Computed values

Compound	Symmetry	Theory	V/N [A^3/atom]	observed
Ta$_2$Se	#129	DFT (r2SCAN)	19.5	volume 18.67 Å³/atom (diffraction)